Mo4WTa in Cmmm, no. 65, 1 + 1 superlattice; EAM (force field); bulk modulus: 262 GPa
Fe2NiPtB4 in Pm, 2 + 2 superlattice; PBE; calculated band gap: 0.0 eV
GeSnSSe in P4/mmm; LDA; density: 5.654 g/cm³; mean distance to the nearest neighbour: 2.787 Å; lattice constant a: 3.991 Å; lattice constant c: 5.575 Å; mean distance from Ge to its 6 nearest neighbours: 2.811 Å
SnTe2, sheet, two layers, turned 180°, Te over Sn; RPBE+D3; binding energy of the two layers: 0.309 J/m²
NiCoHf in P-4m2, no. 115, 2 + 2 superlattice; PBE; volume: 14 Å³ per atom
SnPdAuAg in Pmn21, no. 31; MACE-MPA-0 (machine-learned potential); energy of formation: -0.2 eV per atom
Ni2PtPdFe4 in P4/mmm, no. 123, 1 + 1 superlattice; PBEsol; density of states within about 0.4 eV of the Fermi level: 0.754 states/eV per atom; spin polarisation near the Fermi level: -37.38 %; largest spin moment on one atom: 2.799 μB
WTaCN in P3m1, no. 156; PBE; energy of formation: -0.4 eV per atom
CsSnClI2 in P4/mmm; HSE06@PBE; calculated band gap: 0.8 eV
InTe, sheet, two layers, turned 180°, Te over Te; optB86b-vdW; ionization potential: 5.3 eV
AuLiB2C2 in P-3m1, no. 164; r²SCAN+rVV10; volume: 10 Å³ per atom
Bi2SeTe2, two-dimensional crystal, two layers, turned 180°, Te over Te; PBE+D3(BJ); calculated smallest direct gap: 0.871 eV
ordered W0.5Mo0.5SSe in P3m1, no. 156; HSE06; calculated band gap: 1.2 eV [experimental value: W0.5Mo0.5SSe (alloy, P63/mmc): optical gap = 1.74 eV (nanostructure, UV-Vis absorbance)]
IrCu in P4/nmm, no. 129, 2 + 2 superlattice; PBE; density: 15.86 g/cm³; mean distance to the nearest neighbour: 2.599 Å; lattice constant a: 2.734 Å; lattice constant c: 7.163 Å; mean distance from Ir to its 12 nearest neighbours: 2.689 Å; mean distance from Cu to its 12 nearest neighbours: 2.648 Å
Sc2CdSe4, two-dimensional crystal, two layers, turned 180°, Se over Sc; HSE03; calculated smallest direct gap: 1.776 eV
Bi2Te3, sheet, two layers, turned 180°, Te over Te; MACE-MPA-0+D3(BJ) (machine-learned potential); binding energy of the two layers: 0.261 J/m²
FeNiB2 in P21/c, 2 + 2 superlattice; MACE-MPA-0 (machine-learned potential); volume: 8 Å³ per atom
In2GaSe4, sheet, two layers, turned 180°, Se over In; rev-vdW-DF2; calculated band gap: 0.0 eV
Ni2RhRu in P3m1, no. 156; PBE (remark: doubtful: it includes the strain energy of another functional's geometry); energy of formation: 0.1 eV per atom
HfZrTi2Si2Ge2 in Pm, 1 + 1 superlattice; r2SCAN; energy of formation: -0.8 eV per atom
NiCoCuGe2 in Pm, no. 6, 2 + 2 superlattice; SevenNet-l3i5 (machine-learned potential); energy of formation: -0.2 eV per atom
4H-ZnSe in P63mc; HSE06@PBE; calculated band gap: 2.4 eV [experimental value: ZnSe (phase not stated): band gap = 2.82 eV (direct (Γ), extrapolated to 0 K)]
InYN2 in R-3m, no. 166; PET-MAD-S 1.6 (machine-learned potential); bulk modulus: 185 GPa
ordered In0.5Ga0.5S0.5Se0.5, two-dimensional crystal, two layers, turned 180°, Se over S; PBE+D3(BJ); lattice constant a: 3.799 Å; mean distance to the nearest neighbour: 2.513 Å; height between the outermost atoms: 13.77 Å; spacing of the two layers' centres: 8.712 Å
Sb2Se2Te, sheet, two layers, turned 180°, Se over Te; PBE+D3; calculated smallest direct gap: 0.571 eV
ordered Hf0.5Zr0.5SeTe in Pm, no. 6; PBE+D3(BJ); volume: 26 Å³ per atom
ordered Hf0.5Ti0.5 in P-6m2, no. 187, 1 + 1 superlattice; SCAN; density of states within about 0.4 eV of the Fermi level: 0.993 states/eV per atom
delafossite AgScO2; PBEsol; volume: 14 Å³ per atom
Bi2S3, two-dimensional crystal, two layers, parallel, S over S; HSE06@PBE; electron affinity: 5.1 eV
Nb3Ta3As2P4 in Pmm2, no. 25, 2 + 2 superlattice; SevenNet-0 (machine-learned potential); bulk modulus: 171 GPa
MoSSe, sheet, two layers, parallel, S over a hollow; HSEsol; calculated smallest direct gap: 1.550 eV
ordered Si0.5Ge0.5S2 in Pbcm, no. 57, 2 + 2 superlattice; r²SCAN+rVV10 (remark: doubtful: it includes the strain energy of another functional's geometry); energy of formation: -0.6 eV per atom